PBEsol predicts that L12 Ni3Si has an a of 3.4611 Å. In the lab, Ni3Si (Pm-3m) shows a = 3.507 Å (Cu3Au type).
r2SCAN gives polar orthorhombic (Pca21) HfO2 with La on 6.25% of the cation sites and Ta on 6.25% of the cation sites (stress-free, one quasi-random Hf28La2Ta2O64 cell) (remark: not checked against measurements) a lattice constant a of 5.274 Å, a b of 5.070 Å and a unit-cell edge c of 5.095 Å.
PBEsol predicts that wurtzite AlN with Li on 12.5% of the cation sites and Hf on 25% of the cation sites (stress-free, one quasi-random Al30Hf12Li6N48 cell) (remark: not checked against measurements) has a lattice constant a of 3.306 Å and a unit-cell edge c of 4.840 Å.
PBEsol predicts that PbTiO3 perovskite (epitaxial (001) film, -2% in-plane biaxial strain, P4mm symmetry, axes a_pc ≤ b_pc) (remark: not checked against measurements) has an a of 3.911 Å, a lattice constant b of 3.911 Å, a cell parameter along the c axis of 4.112 Å, a V/f.u. of 62.90 Å^3 and an average M–X–M angle between connected octahedra of 168.0 deg.
RPBE gives AgTi2 (No. 139) an a of 2.968 Å and a unit-cell edge length c of 12.207 Å. Experimentally, it has a = 2.95 Å (MoSi2 type (C11b)).
PBEsol gives Sr-Ge co-doped wurtzite GaN with 12.5% Sr and 12.5% Ge on the cation sites (unstressed, disorder represented by a single Ga36Sr6Ge6N48 quasirandom cell) (remark: not checked against measurements) a lattice constant a of 3.276 Å and a unit-cell edge c of 5.298 Å.
r2SCAN+rVV10 predicts that yttrium-doped wurtzite AlN (33.3% of cation sites) ((0001)-oriented film at 0% biaxial strain, single Al32Y16N48 special quasirandom structure) (remark: not checked against measurements) has a lattice constant a of 3.346 Å and a unit-cell edge c of 5.169 Å.
r2SCAN predicts that calcium-doped wurtzite ZnO (8.33% of cation sites) ((0001)-oriented film at +3% biaxial strain, single Zn44Ca4O48 special quasirandom structure) (remark: not checked against measurements) has a lattice constant a of 3.380 Å and a unit-cell edge c of 5.028 Å.
r2SCAN+rVV10 predicts that planar-constrained hexagonal h-Al0.67Sc0.33N with 16.7% of the cations replaced by Lu (unstressed, disorder represented by a single Al24Sc16Lu8N48 quasirandom cell) (remark: not checked against measurements) has a lattice constant a of 3.520 Å and a unit-cell edge c of 4.430 Å.
PBEsol predicts that zinc blende GaN co-doped with 4.17% Ca and 2.08% Nb on the cation sites (unstressed, disorder represented by a single Ga45Ca2NbN48 quasirandom cell) (remark: not checked against measurements) has a lattice constant a of 4.535 Å.
PBEsol predicts that planar-constrained hexagonal h-GaN with 8.33% of the cations replaced by B (wz (0001) in-plane lattice, ε_∥ = -2%, 1 SQS, Ga44B4N48) (remark: not checked against measurements) has a lattice constant a of 3.067 Å and a unit-cell edge c of 5.767 Å.
PBEsol predicts that wurtzite GaN with Mg on 16.7% of the cation sites and Hf on 16.7% of the cation sites ((0001) film at -2% biaxial strain, one quasi-random Ga32Mg8Hf8N48 cell) (remark: not checked against measurements) has a lattice constant a of 3.217 Å and a unit-cell edge c of 5.308 Å.
r2SCAN gives Li2AgSn (Fm-3m) (remark: the lattice has imaginary phonons at 295 K in one or more functionals) an a of 6.482 Å. Experimentally, it has a = 6.565 Å (diffraction).
LDA predicts that rock salt-type GaN:Dy (16.7% of cations) (unstressed, disorder represented by a single Ga40Dy8N48 quasirandom cell) (remark: not checked against measurements) has a lattice constant a of 4.390 Å.
r2SCAN predicts that zinc blende Al0.75Sc0.25N with La on 12.5% of the cation sites (stress-free, one quasi-random Al30Sc12La6N48 cell) (remark: not checked against measurements) has a lattice constant a of 4.636 Å.
r2SCAN predicts that rock salt Al0.75Sc0.25N with Hf on 12.5% of the cation sites and compensating vacancies on 4.17% of the cation sites (stress-free, one quasi-random Al28Sc12Hf6N48 cell) (remark: not checked against measurements) has a lattice constant a of 4.261 Å.
PBEsol gives TiO2 in its rutile form ((101) film at +1% biaxial strain, space group P1, the ideal rutile cell's axes) (remark: not checked against measurements; its symmetry isn't settled) an a of 4.620 Å, a lattice constant b of 4.639 Å, a cell parameter along the c axis of 2.934 Å, a V/f.u. of 31.43 Å^3 and a largest absolute difference between a cell angle and 90° of 0.8 deg.
HSE06 predicts that polar orthorhombic (Pca21) HfO2 with Sr on 3.12% of the cation sites and compensating vacancies on 1.56% of the O sites (stress-free, one quasi-random Hf31SrO63 cell) (remark: not checked against measurements) has a lattice constant a of 5.257 Å, a b of 5.041 Å and a unit-cell edge c of 5.085 Å.
LDA predicts that polar o-Hf0.5Zr0.5O2 with 3.12% of the cations replaced by Ca and 1.56% of the O sites left vacant as compensation ((001)-oriented film at -2% biaxial strain, single Zr16Hf15CaO63 special quasirandom structure) (remark: not checked against measurements) has a lattice constant a of 5.095 Å, a b of 4.901 Å and a unit-cell edge c of 5.109 Å.
PBEsol gives CsCl-type CaPd an a of 3.467 Å. Experimentally, it has a = 3.518 Å (cP2).
r2SCAN predicts that polar o-ZrO2 with 3.12% of the cations replaced by Mg and 1.56% of the O sites left vacant as compensation ((111)-oriented film at -1% biaxial strain, single Zr31MgO63 special quasirandom structure) (remark: not checked against measurements) has a lattice constant a of 5.256 Å, a b of 5.058 Å and a unit-cell edge c of 5.090 Å.
PBEsol predicts that YNi2Ge2 (I4/mmm) has an a of 4.0105 Å and a unit-cell edge length c of 9.7092 Å. Experimentally, it has a = 4.042, c = 9.776 Å (ThCr2Si2 type).
r2SCAN+rVV10 gives wurtzite AlN with Y on 33.3% of the cation sites (stress-free, one quasi-random Al32Y16N48 cell) (remark: not checked against measurements) a lattice constant a of 3.346 Å and a unit-cell edge c of 5.169 Å.
r2SCAN predicts that YIrSi3 (I4mm) has an a of 4.174 Å and a unit-cell edge length c of 9.784 Å.